Computed values

Formula  Symmetry  measured  Method  Result
LiSrSb  Pnma  -  DFT-r2SCAN  heat of formation -1.14 eV atom⁻¹
Fe3Ge2As  P6/mmm  -  DFT-r2SCAN  heat of formation -0.01 eV atom⁻¹
Pb2ScTaO6  R3  -  DFT-PBE  mass per unit volume 8.78 g/cm^3; decomposition energy (negative if stable) -5 meV per atom; atomization energy per atom 6.05 eV atom⁻¹
LaYBeO4  P2_1/c  -  DFT-r2SCAN  average volume per atom 11.7 A^3/atom
Y3Pt4Al4  Immm  -  DFT-PBE  heat of formation -1.13 eV atom⁻¹
B3 BeTe  -  band gap = 2.8 eV (indirect)  DD-RSH-CAM with spin-orbit coupling  calculated band-gap energy 2.61 eV
RbSb4F13  I4/m  volume = 16.92 Å³/atom (diffraction)  r2SCAN+D3  average volume per atom 16.2 A^3/atom
Li4GeO4  C2/c  -  DFT-r2SCAN  net magnetic moment μ 0.00 μ_B/atom